Compound & Space group & Theory & Compression modulus [GPa] & measured \\
\hline
CaCu2NiV2O8(OH)2 & P21 & DFT-r2SCAN & 85 & - \\
trigonal Bi$_{6}$CdTe$_{4}$ & P3m1 & r2SCAN+rVV10 & 34 & - \\
rhombohedral Ca$_{3}$N & R$\bar{3}$c & DFT-r2SCAN & 35 & - \\
hexagonal TiTa$_{4}$B$_{10}$ & P6/mmm & DFT-r2SCAN & 305 & - \\
tetragonal Ba$_{3}$P$_{2}$ & I$\bar{4}$2d & r2SCAN+rVV10 & 31 & - \\
Rb4Pd & P-3m1 & DFT-r2SCAN & 5 & - \\
cubic Y$_{3}$Al$_{3}$Cr$_{2}$O$_{12}$ & Ia$\bar{3}$d & DFT-r2SCAN & 184 & - \\
trigonal Sn$_{3}$AsTe$_{2}$ & P$\bar{3}$m1 & DFT-PBEsol & 55 & - \\
orthorhombic Ta$_{2}$MoTc$_{2}$ & Cmmm & DFT-r2SCAN & 272 & - \\
orthorhombic Li$_{5}$Zn$_{2}$Ni$_{3}$In$_{5}$O$_{15}$ & Imm2 & DFT-r2SCAN & 142 & - \\
orthorhombic CaSnO$_{3}$ & Cmcm & DFT-r2SCAN & 149 & CaSnO3 (Pnma): bulk modulus = 166 GPa (powder, ultrasonic interferometry) \\
CsCuPTe2Se & P21/c & DFT-r2SCAN & 15 & - \\
trigonal ScIr$_{2}$O$_{6}$ & P$\bar{3}$1m & DFT-r2SCAN & 186 & - \\
monoclinic Rb$_{2}$ZrTe$_{3}$ & P2$_{1}$/c & DFT-r2SCAN & 16 & - \\
tetragonal Cd$_{4}$InO$_{5}$ & I4/m & DFT-PBEsol & 135 & - \\
TaW2B3 & Cmcm & r2SCAN+D4 & 345 & - \\
trigonal Li$_{2}$ZrN$_{2}$ & P$\bar{3}$m1 & DFT-r2SCAN & 143 & - \\
cubic LiBeSb & F$\bar{4}$3m & DFT-r2SCAN & 58 & - \\
tetragonal KIn$_{4}$(PF$_{6}$)$_{4}$I & I4 & r2SCAN+rVV10 & 21 & - \\
tetragonal CaMnPH & P4/nmm & DFT-r2SCAN & 55 & - \\
tetragonal Zr$_{2}$NiOsSb$_{2}$ & P$\bar{4}$m2 & DFT-r2SCAN & 146 & - \\
Sr2ThNb2WO12 & C2/c & DFT-r2SCAN & 83 & - \\
Be2GeO4 & I-42m & DFT-r2SCAN & 143 & - \\
monoclinic ZnGa$_{3}$SnN$_{5}$ & P2$_{1}$ & DFT-r2SCAN & 178 & - \\